When monoclinic ordered Mg<sub>0.25</sub>Zn<sub>0.75</sub>O (Pm) is calculated with DFT (r2SCAN), the calculated density is 4.981 g/cm3 and the average distance from each atom to its closest neighbor is 1.969 Å. We ran DFT (PBE) on an ultrathin sheet of MoNbS<sub>4</sub> and found that its D(E) averaged from about 0.2 eV below to about 0.2 eV above E<sub>F</sub> is 0.489 states/eV per atom. We ran PBE+U on monoclinic CrSeO<sub>3</sub>F (P2<sub>1</sub>/c) and found that its cell volume per atom is 13.1 Å3/atom. We ran HSE06@PBE on an ultrathin sheet of HgGeBr<sub>6</sub> and found that its electron affinity is 5.13 eV. When BiTiO3 (Pm-3m) (at 6 GPa) is calculated with DFT (PBEsol), the D(E) averaged from about 0.2 eV below to about 0.2 eV above E<sub>F</sub> is 0.434 states/eV per atom. When rhombohedral GeSiCSn (R3m) (-1% uniaxial strain along [0001]) is calculated with MACE-MPA-0 (machine-learned potential), the strain-induced change in total energy is 0.847 meV per atom and the uniaxial stress (tension positive) is -1.448 GPa. When rhombohedral HfNb<sub>4</sub>C<sub>5</sub> (R-3m) is calculated with PW91, the computed band-gap energy is 0.00 eV. We ran PW91 on cubic VSi<sub>3</sub> (Pm-3n) and found that its cell volume per atom is 13.7 Å3/atom. We ran DFT (PBEsol) on orthorhombic ordered Hf<sub>0.5</sub>Ti<sub>0.5</sub>O<sub>2</sub> (Pmn2<sub>1</sub>) (-2.4% biaxial strain in the (010) plane) and found that its computed direct gap E<sub>g</sub>,dir is 3.949 eV. When orthorhombic ordered Sn<sub>0.25</sub>Ge<sub>0.75</sub>S (Cmmm) (on the lattice of SnGe3Se4) is calculated with DFT (PBE), the average distance from each atom to its closest neighbor is 2.851 Å and the S-site bond length averaged over the 6 nearest neighbours is 2.884 Å. We ran DFT (PBE) on a sheet of GeBiInSe4 (remark: doubtful) and found that its electron affinity is 5.44 eV. When MoCo2 (Fd-3m) is calculated with r2SCAN+rVV10 (remark: doubtful: it includes the strain energy of another functional's geometry), the formation energy is 0.08 eV per atom. We ran revTPSS on rhombohedral CdZn<sub>3</sub>SSe<sub>3</sub> (R3m) (-1% uniaxial strain along [1-100]) and found that its effective mass of electrons is 0.11 m₀. When hexagonal BaTaS<sub>3</sub> (P6<sub>3</sub>/mmc) is calculated with DFT (PBEsol), the formation energy is -1.56 eV per atom. When hexagonal CdTe is calculated with PBE0@PBE, the computed direct gap E<sub>g</sub>,dir is 1.986 eV. In experiments on CdTe (P63mc), the band gap is 1.47 eV (film, UV-Vis absorption). When rhombohedral Al<sub>4</sub>NP<sub>3</sub> (R3m) is calculated with DFT (r2SCAN), the harmonic average of the effective mass of holes over crystal directions is 0.407 m₀. We ran PBE+U on tetragonal V<sub>3</sub>C<sub>2</sub>F (P-4m2) (+2.4% biaxial strain in the (001) plane) and found that its magnetic moment is 1.00 Bohr magnetons per atom. When monoclinic Sr<sub>3</sub>Co<sub>2</sub>Au<sub>6</sub>Sn<sub>3</sub> (C2/m) is calculated with DFT (PBE), the cell volume per atom is 23.4 Å3/atom. We ran DFT (LDA) on cubic K<sub>3</sub>MoF<sub>6</sub> (Fm-3m) (at 10 GPa) and found that its highest spin moment of any atom is 2.244 μ_B. When monoclinic GaAlB<sub>2</sub>N<sub>4</sub> (Cm) (-2% biaxial strain in the (100) plane) is calculated with DFT (r2SCAN), the longest Ga–neighbour distance in the first coordination sphere is 1.906 Å and the relative change in the (100) interplanar spacing is 0.999 %. When cubic SrTiO3 (Pm-3m) (+2% uniaxial strain along [001]) is calculated with rigid-ion Morse (force field), the lowest ω<sub>opt</sub>(Γ) (< 0 if imaginary) is 164.2 1/cm. When cubic Li<sub>2</sub>AgBi (Fm-3m) is calculated with DFT (PBEsol), the formation energy is -0.35 eV per atom. We ran PET-OMAD-S (machine-learned potential) on monoclinic Sc<sub>5</sub>N<sub>4</sub>P (C2/m) (-1% uniaxial strain along [010]) and found that its strain-induced change in total energy is 0.981 meV per atom and its uniaxial stress (tension positive) is -2.478 GPa. When Ga3BSb4 (R3m) is calculated with DFT (LDA), the formation energy is 0.12 eV per atom.